{"compound": "δ′-dititanium nitride", "method": "r2SCAN", "remark": "without LO-TO splitting", "maximum zone-center phonon frequency (no LO-TO splitting) [cm-1]": 634}
{"compound": "CdZr₃N", "space_group": "Pmmm", "method": "HSE06", "remark": "without LO-TO splitting", "maximum zone-center phonon frequency (no LO-TO splitting) [cm-1]": 583}
{"compound": "RbSc2F7", "space_group": "Cmmm", "method": "PET-MAD-S 1.6 (machine-learned potential)", "remark": "without LO-TO splitting", "maximum zone-center phonon frequency (no LO-TO splitting) [cm-1]": 523}
{"compound": "CaGe₄O₉", "space_group": "C2", "method": "MACE-MPA-0 (machine-learned potential)", "remark": "without LO-TO splitting", "maximum zone-center phonon frequency (no LO-TO splitting) [cm-1]": 827}
{"compound": "Sr₃Ti₂SnO₉", "space_group": "P-3m1", "method": "PBEsol", "remark": "without LO-TO splitting", "maximum zone-center phonon frequency (no LO-TO splitting) [cm-1]": 823}
{"compound": "LiInSnTe₃Se", "space_group": "P1", "method": "PBE0-1/3", "remark": "without LO-TO splitting", "maximum zone-center phonon frequency (no LO-TO splitting) [cm-1]": 315}
{"compound": "RuCu₂", "space_group": "Immm", "method": "MACE-MPA-0 (machine-learned potential)", "remark": "without LO-TO splitting", "maximum zone-center phonon frequency (no LO-TO splitting) [cm-1]": 201}
{"compound": "Pd2Cu2InSn", "space_group": "I4mm", "system": "+1.6% biaxial strain in the (110) plane", "method": "r2SCAN", "remark": "without LO-TO splitting", "maximum zone-center phonon frequency (no LO-TO splitting) [cm-1]": 199}
{"compound": "CsBeAs", "space_group": "P6₃/mmc", "method": "PBEsol", "remark": "without LO-TO splitting", "maximum zone-center phonon frequency (no LO-TO splitting) [cm-1]": 524}
{"compound": "D03-ordered triiron aluminide", "system": "+1.2% (111) biaxial strain", "method": "MEAM (force field)", "remark": "without LO-TO splitting", "maximum zone-center phonon frequency (no LO-TO splitting) [cm-1]": 345}
{"compound": "Ca₄NBiTe", "space_group": "Cmcm", "method": "r2SCAN", "remark": "without LO-TO splitting", "maximum zone-center phonon frequency (no LO-TO splitting) [cm-1]": 447}
{"compound": "MgCd₂Hg₂Se₅", "space_group": "I-4m2", "system": "-2.4% uniaxial deformation along [110]", "method": "MACE-MPA-0 (machine-learned potential)", "remark": "without LO-TO splitting", "maximum zone-center phonon frequency (no LO-TO splitting) [cm-1]": 274}
{"compound": "D022 VPt₃", "space_group": "I4/mmm", "system": "-0.75% uniaxial deformation along [110]", "method": "PBEsol", "remark": "without LO-TO splitting", "maximum zone-center phonon frequency (no LO-TO splitting) [cm-1]": 189}
{"compound": "hexagonal indium nitride", "system": "-2.4% uniaxial deformation along [11-20]", "method": "PBEsol", "remark": "without LO-TO splitting", "maximum zone-center phonon frequency (no LO-TO splitting) [cm-1]": 569, "experiment": "InN (F-43m): highest zone-centre phonon = 457 cm⁻¹ (film, Raman scattering)"}
{"compound": "rubidium hexafluorotantalate (RbTaF₆)", "space_group": "Fm-3m", "method": "PBEsol+D3(BJ)-ATM", "remark": "without LO-TO splitting", "maximum zone-center phonon frequency (no LO-TO splitting) [cm-1]": 686}
{"compound": "CsAuBr6", "space_group": "R-3", "method": "r²SCAN+D3(BJ)-ATM", "remark": "without LO-TO splitting", "maximum zone-center phonon frequency (no LO-TO splitting) [cm-1]": 220}
{"compound": "Ti₆HfSiC₄", "space_group": "P-6m2", "method": "PBEsol", "remark": "without LO-TO splitting", "maximum zone-center phonon frequency (no LO-TO splitting) [cm-1]": 668}
{"compound": "MgTi₂C", "space_group": "R3m", "method": "HSE06", "remark": "without LO-TO splitting", "maximum zone-center phonon frequency (no LO-TO splitting) [cm-1]": 653}
{"compound": "Bi3AlTe6", "space_group": "R3m", "method": "rVV10", "remark": "without LO-TO splitting", "maximum zone-center phonon frequency (no LO-TO splitting) [cm-1]": 239}
{"compound": "InAl3P3Sb", "space_group": "P3m1", "method": "PBEsol", "remark": "without LO-TO splitting", "maximum zone-center phonon frequency (no LO-TO splitting) [cm-1]": 443}
{"compound": "InTaF6", "space_group": "Fm-3m", "method": "PBEsol", "remark": "without LO-TO splitting", "maximum zone-center phonon frequency (no LO-TO splitting) [cm-1]": 678}
{"compound": "Zr₅Zn", "space_group": "P-62m", "system": "shear strain of +1.5% between the [1-100] and [11-20] directions", "method": "HSE06", "remark": "without LO-TO splitting", "maximum zone-center phonon frequency (no LO-TO splitting) [cm-1]": 206}
{"compound": "Rb₃WO₃F₃", "space_group": "R3", "system": "in the K₃WO₃F₃ lattice", "method": "r2SCAN", "remark": "without LO-TO splitting", "maximum zone-center phonon frequency (no LO-TO splitting) [cm-1]": 947}
{"compound": "CoNi₂Ga", "space_group": "P4/mmm", "method": "r2SCAN", "remark": "without LO-TO splitting", "maximum zone-center phonon frequency (no LO-TO splitting) [cm-1]": 281}
{"compound": "EuCa2Zn2", "space_group": "Cmmm", "method": "HSE06", "remark": "without LO-TO splitting", "maximum zone-center phonon frequency (no LO-TO splitting) [cm-1]": 171}
{"compound": "Cs3K2AgSb2", "space_group": "R-3m", "system": "-3% biaxial strain in the (0001) plane", "method": "r2SCAN", "remark": "without LO-TO splitting", "maximum zone-center phonon frequency (no LO-TO splitting) [cm-1]": 175}
{"compound": "SnGe₅Si₂", "space_group": "Cmm2", "system": "+1.5% (001) biaxial strain", "method": "GFN1-xTB (tight binding)", "remark": "without LO-TO splitting", "maximum zone-center phonon frequency (no LO-TO splitting) [cm-1]": 327}
{"compound": "CuScSe₂", "space_group": "I-42d", "method": "PET-OMat-S (machine-learned potential)", "remark": "without LO-TO splitting", "maximum zone-center phonon frequency (no LO-TO splitting) [cm-1]": 273}
{"compound": "TaVCu₆Zn₄", "space_group": "I4/mmm", "system": "under 5 GPa pressure", "method": "PBEsol", "remark": "without LO-TO splitting", "maximum zone-center phonon frequency (no LO-TO splitting) [cm-1]": 296}
{"compound": "KNa4Br5", "space_group": "R-3m", "method": "PBEsol", "remark": "without LO-TO splitting", "maximum zone-center phonon frequency (no LO-TO splitting) [cm-1]": 194}
{"compound": "AlGeTe3", "space_group": "P-31m", "method": "rVV10", "remark": "without LO-TO splitting", "maximum zone-center phonon frequency (no LO-TO splitting) [cm-1]": 266}
{"compound": "C49 hafnium disilicide", "space_group": "Cmcm", "system": "+0.5% (010) biaxial strain", "method": "PET-OMat-S (machine-learned potential)", "remark": "without LO-TO splitting", "maximum zone-center phonon frequency (no LO-TO splitting) [cm-1]": 414}